According to r²SCAN, Zr3Ti2N5 (C2/m) has a volume of 11 Å³ per atom.
Experiment gives Ni (Fm-3m) an ordered moment of 0.6 μB (fcc, for Ni, 0 K, neutron diffraction). According to r²SCAN, Ni has a density of states within about 0.2 eV of the Fermi level of 1.275 states/eV per atom, a mean Fermi velocity of 3.434 10⁵ m/s, a spin polarisation near the Fermi level of -77.56 % and a largest spin moment on one atom of 0.737 μB.
At the PET-MAD-S 1.6 (machine-learned potential) level, a 2D sheet of NbSnS4 (niobium tin sulfide) shows an energy of formation of -0.8 eV per atom.
Experiment gives AgInSe2 (I-42d) a volume of 27.27 Å³/atom (diffraction). According to r²SCAN, CuAu-ordered AgInSe2 (P-4m2) has a volume of 28 Å³ per atom.
According to GGA-PBE, ordered SnS0.5Se0.5 (Pmm2) (uniaxial strain ε = +1.5% along [001]) has a calculated band gap of 0.0 eV.
In experiments on unstrained As2Se3 (amorphous), the optical gap is 1.76 eV (Tauc plot). According to HSE06@PBE, As2Se3 (C2/m) (uniaxial strain ε = -1% along [001]) (remark: doubtful: the k-points may have missed a band edge, or a crossing of bands) has a calculated band gap of 0.9 eV.
According to GGA-PBEsol, GeSb7Zr4 (Pm) has a density of states within about 0.4 eV of the Fermi level of 0.300 states/eV per atom.
At the mBJ level, InSc2N3 (indium scandium nitride) (P3m1) (remark: doubtful) shows a hole mass (harmonic mean over directions) of 0.803 m_e.